rhombohedral CdCa$_2$Br$_6$ (No. 148) was studied in r2SCAN, where its mean electron mass equals 0.62 m_e.
Within VASP (PBEsol with hybrid band edges), Zn-doped GaAs (10^15.8 cm⁻³) grown at 875 °C with an anion share of 0.5 is found to have a log10 of the holes per cm³ of 15.86, a log10 of the compensating charge per cm³ of 14.51 and a supersaturation of -1.69 eV.
Nb-doped MoTe$_2$ (10^20.7 cm⁻³) grown at 800 °C with an anion share of 0.6 was studied in our DFT code (r²SCAN), where its log10 of the holes per cm³ equals 20.70, its acceptor level equals 0.0649 eV, its log10 of the solubility per cm³ equals 21.07 and its supersaturation equals -0.175 eV.
Within PBE, tetragonal Rh$_5$ScCsAs$_2$ (No. 123) is found to have a volume of 20.4 Å³/atom.
orthorhombic Ni$_3$Co$_5$Th$_8$Yb$_2$ (No. 25) was studied in r²SCAN+rVV10, where its density equals 11.35 g/cm³, its energy above competing phases equals 16 meV/atom, its cohesive energy equals 5.48 eV/atom and its states at Fermi level equals 0.80 per eV per atom.
Within r²SCAN+rVV10, Cs2S (Fm-3m) is found to have a theoretical band gap of 2.22 eV.
Within r²SCAN+rVV10, Zn4SiPo6 (C222) is found to have an energy of formation of -0.16 eV/atom.
orthorhombic Al$_2$Th$_2$C$_3$ (No. 58) was studied in r²SCAN+rVV10, where its energy of formation equals -0.47 eV/atom.
Within VASP (PBEsol with hybrid band edges), silicon–germanium containing 27% germanium and 10^20.2 aluminum atoms/cm³, annealed at 300 °C following growth at 600 °C in a hydrogen ambient of 10^−1 bar is found to have a log10 of the holes per cm³ of 20.02 and a supersaturation of 0.576 eV.
Within HSE06, tetragonal LiKTe (No. 129) is found to have a theoretical least direct gap of 3.36 eV.
tetragonal Ga$_2$Ni$_2$Si (No. 139) was studied in r2SCAN, where its energy of formation equals -0.20 eV/atom.
Within r2SCAN, tetragonal Ni$_2$BaSi$_2$ (No. 139) is found to have a density of 5.31 g/cm³, an energy above competing phases of 77 meV/atom, a cohesive energy of 4.65 eV/atom and a states at Fermi level of 0.47 per eV per atom.
the −1.5%-strained H$_2$N–Si–CH$_2$–Si(NH)(O)–F dimer structure was studied in PBE, where its strain and crowding energy equals 1.47 eV per dimer and its ionisation energy equals 4.10 eV.
cubic AuPtCa$_2$(111) (No. 225) was studied in r2SCAN, where its work function equals 3.02 eV.
Interstitial He in Ti2CuAl5 (P4/mmm) was studied in r2SCAN, where its binding energy of one added He atom equals -3.51 eV, its volume that one added He atom takes up equals 8.3 Å³ and its change of the cell's net moment with one He atom added equals 0.00 μB.
Within HSE06, hexagonal Nb$_3$F$_7$ (No. 174) is found to have a band gap by HSE06 of 1.40 eV.
trigonal AlSrGeH (No. 156) was studied in r2SCAN, where its volume equals 19.4 Å³/atom.
Within r2SCAN, zinc-blende scandium nitride is found to have a density of 3.39 g/cm³ and a cohesive energy of 6.24 eV/atom. In the lab, ScN (cubic, Fm-3m) shows a density of 4.21 g/cm³ (theoretical density). In the lab, ScN (rock-salt, Fm-3m) shows a cohesive energy of 6.7 eV per atom.
Within PBEsol, trigonal Rh$_3$Mg$_2$Ge (No. 164) is found to have a volume of 13.9 Å³/atom.
Within GW (G₀W₀@r²SCAN), Na2WO4 (Fd-3m) (start: r²SCAN) is found to have a theoretical band gap of 7.87 eV.
Within r²SCAN+rVV10, tetragonal potassium hydrogen sulfide (No. 87) is found to have a volume of 19.8 Å³/atom.
rhombohedral OsBaF$_6$ (No. 148) was studied in r2SCAN (remark: the magnetic order is undecided), where its largest atomic moment equals 1.03 μB, its magnetisation equals 0.20 T and its lead of parallel spins over the best other order equals 1 meV per magnetic atom.
Within r2SCAN, rhombohedral GaPt$_3$Ca$_2$ (No. 166) is found to have a volume of 18.5 Å³/atom.
a crystal of germanium grown at 900 °C with gallium impurities at a density of 10^20.33 cm⁻³ was studied in VASP (PBEsol with hybrid band edges), where its log10 of the holes per cm³ equals 20.33 and its acceptor level equals 0.00817 eV.
tetragonal PbSbO$_2$Br (No. 107) was studied in rev-vdW-DF2, where its volume equals 19.8 Å³/atom.
Within r2SCAN, cubic K$_2$Ge$_2$O$_3$ (No. 199) is found to have a density of 3.51 g/cm³, an energy above competing phases of 57 meV/atom and a cohesive energy of 4.17 eV/atom.
B1 calcium sulfide was studied in r2SCAN, where its energy of formation equals -2.46 eV/atom. When it is measured, the formation enthalpy is -480 kJ/mol (298 K).
Within r²SCAN+rVV10, PbCd2F6 (P-31m) is found to have a net moment of 0.00 μB/atom.
Within PBE activation and segregation energies in a Korhonen-type stress, solute and void model, Cu with 0.102% Ag, 80 nm grains and Σ5(310) boundaries is found to have a log10 of the lifetime in hours of 2.67.
CsIr2P2 (I4/mmm) was studied in r²SCAN+rVV10, where its volume equals 22.0 Å³/atom.
Within r²SCAN+rVV10, Li2SnCl6 (P-31m) is found to have a net moment of 0.00 μB/atom.
triclinic TaCaNa$_3$O$_5$ (No. 2) was studied in r2SCAN, where its energy of formation equals -2.66 eV/atom.